DFT results

Nb2Mo3 (R-3m, rhombohedral), pressure: 4 GPa
functional: HSE06
remark: without LO-TO splitting
top optical phonon: 262 cm-1

MgCd3Ge8 (R-3m, rhombohedral)
functional: MACE-MPA-0 (machine-learned potential)
volume: 22.5 Å³/atom

Y4AsBiSb2 (Cmmm, orthorhombic)
functional: r²SCAN
remark: without LO-TO splitting
top optical phonon: 191 cm-1

Be3ZnS2Se2 (R3m), -4.5% biaxial strain in the (0001) plane, other dimensions held
functional: PBEsol
remark: without LO-TO splitting
top optical phonon: 665 cm-1

MoAl (Cmcm)
functional: PBEsol+DMFT
largest lasting moment of a d shell in the paramagnet: 0.183 μB
largest instantaneous moment of a d shell: 1.780 μB
mass enhancement of the quasiparticles: 1.167

SrSbAs (Cmcm, orthorhombic)
functional: optB86b-vdW
remark: doubtful: it includes the strain energy of another functional's geometry
energy of formation: -0.77 eV/atom

TaMnIrAl (F-43m, cubic), uniaxial strain ε = +1.5% along [111]
functional: HSE06
theoretical band gap: 0.91 eV

NiTa2S2O4 (Cm)
functional: r²SCAN
mean distance from O to its 3 nearest neighbours: 2.072 Å
mean distance from S to its 3 nearest neighbours: 2.417 Å

vuorelainenite (MnV2O4)
functional: WC
remark: not the ground state
density of states within about 0.4 eV of the Fermi level: 0.782 states/eV per atom
spin polarisation near the Fermi level: 76.62 %
largest spin moment on one atom: 3.822 μB
experimental value: ordered moment 4.2 μB (for Mn, roughly, at 5 K, by neutron diffraction, on a powder)

Pd2Cu3In (P-62m, hexagonal)
functional: PBEsol
remark: without LO-TO splitting
top optical phonon: 233 cm-1

Li3GdAs2 (P-3m1, trigonal)
functional: PBE0
largest spin moment on one atom: 6.888 μB

La2CuPS5 (Ima2, orthorhombic)
functional: PBEsol
remark: without LO-TO splitting
top optical phonon: 460 cm-1

tin(II) selenide (SnSe) (P63mc, hexagonal)
functional: r²SCAN+rVV10
lowest optical phonon at the zone centre (negative if imaginary): 19.87 cm⁻¹

GaAl5Sb3As3 (P3m1, trigonal)
functional: r²SCAN
remark: doubtful: the gap is so narrow that the bands may be inverted
hole mass (harmonic mean over directions): 0.203 m_e

HfNiCuIn (F-43m)
functional: PET-OMat-S (machine-learned potential)
volume: 15.8 Å³/atom

La2CuAuZn4Ge2 (Amm2)
functional: HSE12s
theoretical band gap: 0.00 eV

ZrRuCoGa (F-43m, cubic)
functional: HISS
volume: 14.2 Å³/atom

La3AuCu2 (P4/mmm, tetragonal)
functional: r²SCAN
remark: doubtful
density of states within about 0.2 eV of the Fermi level: 0.779 states/eV per atom

zinc tin diarsenide (ZnSnAs2) (R3m, rhombohedral)
functional: vdW-DF-cx
density of states within about 0.2 eV of the Fermi level: 0.059 states/eV per atom

Hf3AuCu2 (P4/mmm, tetragonal)
functional: TM
density of states within about 0.2 eV of the Fermi level: 1.181 states/eV per atom

YbPt2Si2 (I4/mmm, tetragonal)
functional: PBEsol
energy of formation: -1.02 eV/atom

LaIr2Al2 (I4/mmm), on the lattice of LaIr2Ga2
functional: r²SCAN
density of states within about 0.2 eV of the Fermi level: 0.486 states/eV per atom
Drude plasma energy (mean over directions): 4.571 eV
Drude plasma energy (in the basal plane): 3.667 eV
Drude plasma energy (along c): 5.982 eV
resistivity times mean free path, ρλ (mean over directions): 14.26 10⁻¹⁶ Ω m²
resistivity times mean free path, ρλ (in the basal plane): 21.57 10⁻¹⁶ Ω m²

Ba2SrAl2As4 (C2/m, monoclinic)
functional: PET-OMAD-S (machine-learned potential)
remark: without LO-TO splitting
top optical phonon: 356 cm-1

V4Nb (R-3m)
functional: PBEsol
remark: doubtful
phonon-limited resistivity at 300 K: 41.4 μΩ cm

MnFe3Au2C2 (Pm, monoclinic)
functional: r²SCAN
theoretical band gap: 0.00 eV

CoAlGe (P4/nmm, tetragonal)
functional: SevenNet-l3i5 (machine-learned potential)
volume: 14.4 Å³/atom

Ir6Zn3ZrAl2 (Immm, orthorhombic)
functional: N12
volume: 14.1 Å³/atom

CsZn4P3 (P4/mmm, tetragonal), uniaxial strain ε = +2.4% along [001]
functional: r²SCAN
volume: 21.8 Å³/atom
experimental value: unstrained CsZn4P3 (P4/mmm): volume 21.56 Å³/atom (200 K, diffraction)

MgBe4S2Se3 (Imm2, orthorhombic)
functional: PBEsol
remark: doubtful
hole mass (harmonic mean over directions): 0.721 m_e

YSc2AlN4 (Pm, monoclinic)
functional: PBEsol
energy of formation: -1.66 eV/atom

Co2STe (P-4m2, tetragonal)
functional: r²SCAN-L
volume: 17.8 Å³/atom

CsRbY2Se4 (P-6m2)
functional: HSE06
volume: 31.5 Å³/atom